Computed values

Crystal & Symmetry & Functional & V/N [Å^3/atom] & experiment \\
\hline
LiGeSbSe$_{3}$ & No. 156 & r2SCAN & 23 & - \\
PdC$_{10}$N$_{2}$H$_{10}$Cl$_{6}$ & No. 2 & r2SCAN+rVV10 & 13 & volume = 13.83 Å³/atom (150 K, diffraction) \\
ScTi$_{2}$N & No. 65 & r2SCAN & 15 & - \\
Ti$_{2}$NiZn & No. 99 & r2SCAN & 14 & - \\